We ran r²SCAN on RhPt$_{2}$Zn$_{5}$ (space group I4/mmm) and found that its electric field gradient V$_{zz}$ at Rh is -2.53 ×10²¹ V/m² and its quadrupole asymmetry parameter for rhodium is 0.00.

We ran r²SCAN+rVV10 on Cs$_{3}$NaU$_{2}$Se$_{6}$ (space group C2/m) and found that its electric field gradient V$_{zz}$ at Na is 0.32 ×10²¹ V/m², its quadrupole asymmetry parameter for sodium is 0.49, its size of the Na NMR quadrupolar coupling C$_{Q}$ is 0.796 MHz and its maximum sodium nuclear quadrupole resonance (NQR) frequency is 0.414 MHz.

When KAg$_{3}$S$_{2}$ (space group Fd$\bar{3}$m) is calculated with r²SCAN, the electric field gradient V$_{zz}$ at S is 2.26 ×10²¹ V/m², the quadrupole asymmetry parameter for sulfur is 0.00, the size of the S NMR quadrupolar coupling C$_{Q}$ is 3.79 MHz and the maximum sulfur nuclear quadrupole resonance (NQR) frequency is 1.89 MHz.

When BaYPd$_{8}$B$_{2}$ (space group P6/mmm) is calculated with r²SCAN, the electric field gradient V$_{zz}$ at Ba is 7.67 ×10²¹ V/m², the quadrupole asymmetry parameter for barium is 0.00, the size of the Ba NMR quadrupolar coupling C$_{Q}$ is 43.8 MHz, the maximum barium nuclear quadrupole resonance (NQR) frequency is 21.9 MHz, the electric field gradient V$_{zz}$ at Y is 8.15 ×10²¹ V/m² and the quadrupole asymmetry parameter for yttrium is 0.00.

When trigonal Cs3LuSb2O6 (space group #164) is calculated with r²SCAN, the electric field gradient V$_{zz}$ at Lu is 4.15 ×10²¹ V/m², the quadrupole asymmetry parameter for lutetium is 0.00, the size of the Lu NMR quadrupolar coupling C$_{Q}$ is 351 MHz, the maximum lutetium nuclear quadrupole resonance (NQR) frequency is 75.1 MHz, the electric field gradient V$_{zz}$ at Sb is -28.8 ×10²¹ V/m² and the quadrupole asymmetry parameter for antimony is 0.00.

When Cd$_{4}$Te$_{3}$Se (space group P$\bar{4}$3m) is calculated with r²SCAN+rVV10, the electric field gradient V$_{zz}$ at Cd is -0.45 ×10²¹ V/m², the quadrupole asymmetry parameter for cadmium is 0.00, the electric field gradient V$_{zz}$ at Te is -6.27 ×10²¹ V/m², the quadrupole asymmetry parameter for tellurium is 0.00 and the electric field gradient V$_{zz}$ at Se is 0.00 ×10²¹ V/m².

When Ag$_{2}$TcI$_{6}$ (space group R$\bar{3}$) is calculated with r²SCAN+rVV10, the electric field gradient V$_{zz}$ at Ag is 1.08 ×10²¹ V/m², the quadrupole asymmetry parameter for silver is 0.06, the electric field gradient V$_{zz}$ at Tc is 0.30 ×10²¹ V/m², the quadrupole asymmetry parameter for technetium is 0.26, the size of the Tc NMR quadrupolar coupling C$_{Q}$ is 0.929 MHz and the maximum technetium nuclear quadrupole resonance (NQR) frequency is 0.154 MHz.

When Hf4GaSnN2 (space group P-6m2) is calculated with r²SCAN, the electric field gradient V$_{zz}$ at Ga is -14.6 ×10²¹ V/m², the quadrupole asymmetry parameter for gallium is 0.00, the size of the Ga NMR quadrupolar coupling C$_{Q}$ is 60.5 MHz, the maximum gallium nuclear quadrupole resonance (NQR) frequency is 30.3 MHz, the electric field gradient V$_{zz}$ at Sn is -23.6 ×10²¹ V/m² and the quadrupole asymmetry parameter for tin is 0.00.

We ran r²SCAN on SrCdZnO3 (space group P21/m) and found that its electric field gradient V$_{zz}$ at Sr is -1.22 ×10²¹ V/m², its quadrupole asymmetry parameter for strontium is 0.83, its size of the Sr NMR quadrupolar coupling C$_{Q}$ is 9.03 MHz, its maximum strontium nuclear quadrupole resonance (NQR) frequency is 1.42 MHz, its electric field gradient V$_{zz}$ at Cd is -4.47 ×10²¹ V/m² and its quadrupole asymmetry parameter for cadmium is 0.41.

When Na$_{2}$LiMnAs$_{2}$ (space group Ibam) is calculated with r²SCAN, the electric field gradient V$_{zz}$ at Na is -0.31 ×10²¹ V/m², the quadrupole asymmetry parameter for sodium is 0.09, the size of the Na NMR quadrupolar coupling C$_{Q}$ is 0.776 MHz, the maximum sodium nuclear quadrupole resonance (NQR) frequency is 0.389 MHz, the electric field gradient V$_{zz}$ at Li is 0.05 ×10²¹ V/m² and the quadrupole asymmetry parameter for lithium is 0.68.

When Sr2Ca3Au2 (space group C2/m) is calculated with r²SCAN, the electric field gradient V$_{zz}$ at Sr is 3.35 ×10²¹ V/m², the quadrupole asymmetry parameter for strontium is 0.95, the size of the Sr NMR quadrupolar coupling C$_{Q}$ is 24.7 MHz and the maximum strontium nuclear quadrupole resonance (NQR) frequency is 3.80 MHz.

We ran r²SCAN on Cs2Th(BO3)2 (space group R-3m) and found that its electric field gradient V$_{zz}$ at Cs is 7.67 ×10²¹ V/m², its quadrupole asymmetry parameter for cesium is 0.00, its size of the Cs NMR quadrupolar coupling C$_{Q}$ is 0.636 MHz, its maximum cesium nuclear quadrupole resonance (NQR) frequency is 0.136 MHz, its electric field gradient V$_{zz}$ at Th is 12.1 ×10²¹ V/m² and its quadrupole asymmetry parameter for thorium is 0.00.

We ran r²SCAN on ZrAgInGa (space group Pmmm) and found that its electric field gradient V$_{zz}$ at In is 13.6 ×10²¹ V/m², its quadrupole asymmetry parameter for indium is 0.48, its size of the In NMR quadrupolar coupling C$_{Q}$ is 255 MHz, its maximum indium nuclear quadrupole resonance (NQR) frequency is 41.7 MHz, its electric field gradient V$_{zz}$ at Ga is 10.6 ×10²¹ V/m² and its quadrupole asymmetry parameter for gallium is 0.28.

When C4H5FO2 (space group P21/c) is calculated with r²SCAN+rVV10, the electric field gradient V$_{zz}$ at F is 23.8 ×10²¹ V/m² and the quadrupole asymmetry parameter for fluorine is 0.36.

When KNd$_{2}$CuS$_{4}$ (space group Cmcm) is calculated with r²SCAN, the electric field gradient V$_{zz}$ at K is 0.66 ×10²¹ V/m², the quadrupole asymmetry parameter for potassium is 0.60, the size of the K NMR quadrupolar coupling C$_{Q}$ is 0.960 MHz, the maximum potassium nuclear quadrupole resonance (NQR) frequency is 0.508 MHz, the electric field gradient V$_{zz}$ at Cu is -2.00 ×10²¹ V/m² and the quadrupole asymmetry parameter for copper is 0.87.

We ran r²SCAN on SrCrO4 (space group I41/a) and found that its electric field gradient V$_{zz}$ at Sr is -3.33 ×10²¹ V/m², its quadrupole asymmetry parameter for strontium is 0.00, its size of the Sr NMR quadrupolar coupling C$_{Q}$ is 24.5 MHz, its maximum strontium nuclear quadrupole resonance (NQR) frequency is 4.09 MHz, its electric field gradient V$_{zz}$ at Cr is 1.87 ×10²¹ V/m² and its quadrupole asymmetry parameter for chromium is 0.00. As measured, SrCrO4 (P21/c) has a field gradient asymmetry of 0.33 (for Sr, by nuclear magnetic resonance) and a quadrupole coupling of 35 MHz (for Sr, for ⁸⁷Sr, by nuclear magnetic resonance).

We ran r²SCAN on Cr$_{2}$N (space group Pbcn) and found that its electric field gradient V$_{zz}$ at Cr is 3.29 ×10²¹ V/m², its quadrupole asymmetry parameter for chromium is 0.44, its size of the Cr NMR quadrupolar coupling C$_{Q}$ is 11.9 MHz, its maximum chromium nuclear quadrupole resonance (NQR) frequency is 6.16 MHz, its electric field gradient V$_{zz}$ at N is -0.79 ×10²¹ V/m² and its quadrupole asymmetry parameter for nitrogen is 0.53.

We ran r²SCAN on HfOS (space group P4/nmm) and found that its electric field gradient V$_{zz}$ at Hf is -1.07 ×10²¹ V/m², its quadrupole asymmetry parameter for hafnium is 0.00, its size of the Hf NMR quadrupolar coupling C$_{Q}$ is 87.3 MHz, its maximum hafnium nuclear quadrupole resonance (NQR) frequency is 18.7 MHz, its electric field gradient V$_{zz}$ at O is 2.11 ×10²¹ V/m² and its quadrupole asymmetry parameter for oxygen is 0.00.

When NaSn(CO$_{3}$)(PO$_{4}$) (space group P2$_{1}$/m) is calculated with r²SCAN, the electric field gradient V$_{zz}$ at Na is 1.42 ×10²¹ V/m², the quadrupole asymmetry parameter for sodium is 0.87, the size of the Na NMR quadrupolar coupling C$_{Q}$ is 3.56 MHz, the maximum sodium nuclear quadrupole resonance (NQR) frequency is 2.00 MHz, the electric field gradient V$_{zz}$ at Sn is -7.21 ×10²¹ V/m² and the quadrupole asymmetry parameter for tin is 0.30.

When C11H11NO5Zn (space group P-1) is calculated with r²SCAN+rVV10, the electric field gradient V$_{zz}$ at N is -6.86 ×10²¹ V/m², the quadrupole asymmetry parameter for nitrogen is 0.09, the size of the N NMR quadrupolar coupling C$_{Q}$ is 3.39 MHz, the maximum nitrogen nuclear quadrupole resonance (NQR) frequency is 2.62 MHz, the electric field gradient V$_{zz}$ at Zn is 5.69 ×10²¹ V/m² and the quadrupole asymmetry parameter for zinc is 0.14.

When Y$_{6}$CP$_{2}$Se$_{3}$ (space group C2/m) is calculated with r²SCAN, the electric field gradient V$_{zz}$ at C is -0.47 ×10²¹ V/m², the quadrupole asymmetry parameter for carbon is 0.07, the electric field gradient V$_{zz}$ at P is -0.38 ×10²¹ V/m² and the quadrupole asymmetry parameter for phosphorus is 0.71.

We ran r²SCAN on WO$_{3}$ (space group Im$\bar{3}$) and found that its electric field gradient V$_{zz}$ at W is -0.41 ×10²¹ V/m², its quadrupole asymmetry parameter for tungsten is 0.00, its electric field gradient V$_{zz}$ at O is 3.04 ×10²¹ V/m², its quadrupole asymmetry parameter for oxygen is 0.01, its size of the O NMR quadrupolar coupling C$_{Q}$ is 1.88 MHz and its maximum oxygen nuclear quadrupole resonance (NQR) frequency is 0.565 MHz.

We ran r²SCAN on La$_{2}$CuIn$_{2}$ (space group C2/m) and found that its electric field gradient V$_{zz}$ at Cu is 2.67 ×10²¹ V/m², its quadrupole asymmetry parameter for copper is 0.28, its size of the Cu NMR quadrupolar coupling C$_{Q}$ is 14.2 MHz and its maximum copper nuclear quadrupole resonance (NQR) frequency is 7.20 MHz.

We ran r²SCAN on LaPdCu4 (space group F-43m) and found that its electric field gradient V$_{zz}$ at La is 0.00 ×10²¹ V/m², its electric field gradient V$_{zz}$ at Pd is 0.00 ×10²¹ V/m², its electric field gradient V$_{zz}$ at Cu is -3.62 ×10²¹ V/m², its quadrupole asymmetry parameter for copper is 0.00, its size of the Cu NMR quadrupolar coupling C$_{Q}$ is 19.3 MHz and its maximum copper nuclear quadrupole resonance (NQR) frequency is 9.63 MHz.

When HfNb3Fe8 (space group P3m1) is calculated with r²SCAN, the electric field gradient V$_{zz}$ at Hf is 2.36 ×10²¹ V/m², the quadrupole asymmetry parameter for hafnium is 0.00, the size of the Hf NMR quadrupolar coupling C$_{Q}$ is 192 MHz and the maximum hafnium nuclear quadrupole resonance (NQR) frequency is 41.2 MHz.

When MgZr (space group P-3m1) is calculated with r²SCAN, the electric field gradient V$_{zz}$ at Mg is -1.18 ×10²¹ V/m², the quadrupole asymmetry parameter for magnesium is 0.00, the size of the Mg NMR quadrupolar coupling C$_{Q}$ is 5.70 MHz, the maximum magnesium nuclear quadrupole resonance (NQR) frequency is 1.71 MHz, the electric field gradient V$_{zz}$ at Zr is 4.64 ×10²¹ V/m² and the quadrupole asymmetry parameter for zirconium is 0.00.

We ran r²SCAN on CaYCu2Ge2 (space group P-3m1) and found that its electric field gradient V$_{zz}$ at Ca is -0.76 ×10²¹ V/m², its quadrupole asymmetry parameter for calcium is 0.00, its size of the Ca NMR quadrupolar coupling C$_{Q}$ is 0.753 MHz, its maximum calcium nuclear quadrupole resonance (NQR) frequency is 0.161 MHz, its electric field gradient V$_{zz}$ at Y is -0.22 ×10²¹ V/m² and its quadrupole asymmetry parameter for yttrium is 0.00.

When GaCr2Se4 (space group Fd-3m) is calculated with r²SCAN, the electric field gradient V$_{zz}$ at Ga is 0.00 ×10²¹ V/m², the electric field gradient V$_{zz}$ at Cr is -0.47 ×10²¹ V/m², the quadrupole asymmetry parameter for chromium is 0.00, the size of the Cr NMR quadrupolar coupling C$_{Q}$ is 1.71 MHz, the maximum chromium nuclear quadrupole resonance (NQR) frequency is 0.856 MHz and the electric field gradient V$_{zz}$ at Se is 18.4 ×10²¹ V/m².

When Hg$_{2}$SnSiAs$_{4}$ (space group I$\bar{4}$) is calculated with r²SCAN+rVV10, the electric field gradient V$_{zz}$ at Sn is -1.04 ×10²¹ V/m², the quadrupole asymmetry parameter for tin is 0.00, the electric field gradient V$_{zz}$ at Si is 0.07 ×10²¹ V/m², the quadrupole asymmetry parameter for silicon is 0.00, the electric field gradient V$_{zz}$ at As is -9.72 ×10²¹ V/m² and the quadrupole asymmetry parameter for arsenic is 0.82.

When Cs$_{2}$AgU$_{3}$Se$_{8}$ (space group Cm) is calculated with r²SCAN+rVV10, the electric field gradient V$_{zz}$ at Ag is 1.51 ×10²¹ V/m² and the quadrupole asymmetry parameter for silver is 0.28.

When RhAg$_{2}$Zn$_{3}$ (space group Cmmm) is calculated with r²SCAN, the electric field gradient V$_{zz}$ at Rh is 4.03 ×10²¹ V/m² and the quadrupole asymmetry parameter for rhodium is 0.09.

When PdCu$_{5}$Au$_{6}$ (space group Immm) is calculated with r²SCAN, the electric field gradient V$_{zz}$ at Pd is -2.23 ×10²¹ V/m², the quadrupole asymmetry parameter for palladium is 0.37, the size of the Pd NMR quadrupolar coupling C$_{Q}$ is 35.6 MHz and the maximum palladium nuclear quadrupole resonance (NQR) frequency is 10.4 MHz.